[DFT (r2SCAN)] K2MnIrO6 (R3): density = 5.01 g cm⁻³, energy relative to competing phases = 62 meV atom⁻¹, cohesive energy (E_coh) = 4.41 eV per atom
[DFT (PBE)] Nb5ReRu4 (R-3m): bulk modulus = 233 GPa
[hybrid DFT (HSE06)] SeO3Cl2 (Cm): calculated electronic band gap = 4.17 eV
[DFT (r2SCAN)] Ti3Re (Fm-3m): largest atomic magnetic moment = 1.08 μ_B, saturation magnetization = 0.46 T, modulus of the electron spin polarization P(EF) = 19 %, energy of the lowest non-ferromagnetic order relative to the ferromagnetic state = 38 meV per magnetic atom
[DFT (PBE)] TaPd6Tl (P-6m2): density = 13.10 g cm⁻³, energy relative to competing phases = 59 meV atom⁻¹, cohesive energy (E_coh) = 4.34 eV per atom, N(EF) = 0.45 per eV per atom
[DFT (r2SCAN)] AlTiO3 (R-3): density = 4.28 g cm⁻³, energy relative to competing phases = 46 meV atom⁻¹, cohesive energy (E_coh) = 6.55 eV per atom
[r2SCAN+rVV10] UV2O6 (P-31m): mean Li half-cell voltage on discharge to 0.05 V = 0.72 V, specific capacity Q for Li at potentials ≥ 0.05 V = 738 mAh/g, ΔV/V0 after Li uptake to a lower cutoff of 0.05 V = 84 %
[DFT (r2SCAN)] MgSc2Se4 (magnesium scandium selenide) (Imma): magnetic moment per atom = 0.00 Bohr magnetons per atom
[DFT (r2SCAN)] HfNiBe4 (P-6m2): density = 7.09 g cm⁻³, energy relative to competing phases = 6 meV atom⁻¹, cohesive energy (E_coh) = 4.71 eV per atom, N(EF) = 0.31 per eV per atom
[DFT (r2SCAN)] LaWN3 (lanthanum tungsten nitride) (C222_1): density = 5.68 g cm⁻³, energy relative to competing phases = 251 meV atom⁻¹, cohesive energy (E_coh) = 6.22 eV per atom
[DFT (r2SCAN)] (PCl3)(P4O9) (Cm): magnetic moment per atom = 0.00 Bohr magnetons per atom
[DFT (r2SCAN)] TlAcO3 (Pnma): magnetic moment per atom = 0.00 Bohr magnetons per atom
[vdW-DF-cx] Mg(OH)2 (Pmn21): atomic volume = 8.7 Å³/atom [observed: Mg(OH)2 (P-3m1): volume 8.15 Å³/atom (diffraction)]
[DFT (PBE)] FeSnF6 (R-3): formation energy from the elements = -2.26 eV per atom
[DFT (r2SCAN)] CaFeMo2O8 (I-4): atomic volume = 11.9 Å³/atom
[DFT (r2SCAN)] MgSnN2 (magnesium tin nitride) (R-3m): formation energy from the elements = -0.43 eV per atom